DFT results

formula	symmetry	case	theory	remark	result	experimental value
AlB2-type calcium disilicide	-	-	PBEsol	-	cell volume per atom 20 Å³ per atom	CaSi2 (P-3m1): volume 22.25 Å³/atom (diffraction)
CdZn4Se5	I-4m2	-	PBE+D3	-	cell volume per atom 24 Å³ per atom	-
rock-salt BaS	Fm-3m	+1% biaxial strain in the (001) plane	WC	doubtful	electron effective mass m* 0.40 m0	-
Hf₄SSe₆Te	No. 156	under uniaxial strain of +1.5% in the [1-100] direction	PBE+D3(BJ)	-	lattice parameter along the a axis 3.749 angstrom; lattice parameter c 24.45 angstrom; theoretical density 7.584 g/cm3; average nearest-neighbor distance 2.661 angstrom; shortest bond length from Se to its first coordination sphere 2.641 angstrom; maximum first-shell bond length around selenium 2.697 angstrom	-
Fe₂Pt₂Co₃	No. 139	-	PBE	-	net magnetization 1.6 μB/atom	-
RbAgBr₂	No. 164	-	HSE06+D3(BJ)	-	computed minimum direct band gap 3.680 eV	-
SrCaCd2O4	P4/mmm	-	MACE-MPA-0 (machine-learned potential)	-	cell volume per atom 15 Å³ per atom	-
SrHfBi₂Sb₄	No. 123	ε_biax = +1% in the (001) plane	PET-MAD-S 1.6 (machine-learned potential)	-	cell volume per atom 28 Å³ per atom	-
CoNiPI	No. 156	in the CoNiPBr lattice	LDA	-	net magnetization 0.4 μB/atom	-
BaCaTi₂O₆	No. 121	-	PBEsol	-	computed energy gap 2.0 eV	-
SnCuO₂	No. 8	-	LDA	-	cell volume per atom 14 Å³ per atom	-
Sr2MgWO6	P4/mcc	-	PBE	-	cell volume per atom 13 Å³ per atom	-
MnFeCo3Ni3	R-3m	-0.8% biaxial strain in the (0001) plane	PBE	-	electronic density of states near the Fermi level (within about 0.2 eV) 1.182 states/eV per atom; degree of spin polarisation around EF -6.18 %; maximum atom-resolved spin moment 2.698 μ_B	-
β-tin monoselenide	-	-	r2SCAN	-	reciprocal of the direction-averaged inverse hole effective mass 0.097 m0	SnSe (orthorhombic, distorted NaCl, Pnma): hole mass 0.15 m_e
aluminum nitride (AlN)	No. 194	-	r2SCAN	-	electron effective mass m* 0.30 m0	-
cubic strontium manganite	-	-	PBEsol	not the ground state	maximum atom-resolved spin moment 2.598 μ_B; energy difference ΔE with respect to the C2221 phase 40.54 meV per atom	ordered moment 2.6 μB (cubic perovskite, for Mn)
CrMoN2	R-3m	-	PBEsol	not the ground state	net magnetization 0.7 μB/atom	-
ilmenite cadmium titanate	No. 148	ε_biax = +2% in the (0001) plane, all other strains zero	PBEsol	without LO-TO splitting	top zone-centre optical mode 643 cm-1	unstrained CdTiO3 (R-3): highest zone-centre phonon 694 cm⁻¹ (powder, Raman spectroscopy)
KYS₂	No. 166	+3% [1-100] uniaxial strain, lateral dimensions fixed	PBE	without LO-TO splitting	top zone-centre optical mode 256 cm-1	-
Cd₂HgF₆	No. 164	-	LDA	-	computed minimum direct band gap 1.977 eV	-
In2GaSb2As	Imm2	-	PBEsol	-	cell volume per atom 30 Å³ per atom	-
BaPbBr6	R-3m	-	PBEsol	-	cell volume per atom 34 Å³ per atom	-
IrCo3	Cmmm	-	LDA	doubtful: it includes the strain energy of another functional's geometry	ΔEf 0.1 eV/atom	-
Ge	-	sheet	GFN1-xTB (tight binding)	without LO-TO splitting	top zone-centre optical mode 324 cm-1	-
lanthanum gallate (LaGaO₃)	No. 74	under uniaxial strain of -0.75% in the [001] direction	HSE06	-	computed energy gap 4.9 eV	unstrained LaGaO3 (Pnma): band gap 4.4 eV
SnSrNb₂O₆	No. 123	-	PBE+rVV10L	-	electronic density of states near the Fermi level (within about 0.2 eV) 0.346 states/eV per atom	-
CrVAs2Cl2	P-6m2	-0.5% uniaxial strain along [11-20]	rev-vdW-DF2	doubtful	lattice parameter c 26.54 angstrom; theoretical density 5.016 g/cm3; average nearest-neighbor distance 2.425 angstrom; shortest bond length from Cl to its first coordination sphere 2.305 angstrom; maximum first-shell bond length around chlorine 2.395 angstrom; average lateral strain 0.160 %	-
Na2NbNO6	R32	at 5 GPa	PBEsol	-	lattice parameter along the a axis 5.354 angstrom; lattice parameter c 14.87 angstrom; theoretical density 3.358 g/cm3; average nearest-neighbor distance 1.656 angstrom; shortest bond length from Na to its first coordination sphere 2.191 angstrom; maximum first-shell bond length around sodium 2.191 angstrom	-
MgCdSn₂O₄	No. 38	-	MACE-MPA-0 (machine-learned potential)	doubtful: it relaxed to a cell whose proportions differ from the given one's by over 8%	ΔEf -1.5 eV/atom	-
CsCr₃TaO₉	No. 31	-	PBE+U	-	ΔEf -2.4 eV/atom	-
Al6N5As	Cm	-	PET-OMat-S (machine-learned potential)	-	ΔEf -1.1 eV/atom	-
ZrTaSiGe	No. 25	P = 8 GPa	PET-OMAD-S (machine-learned potential)	-	cell volume per atom 16 Å³ per atom	-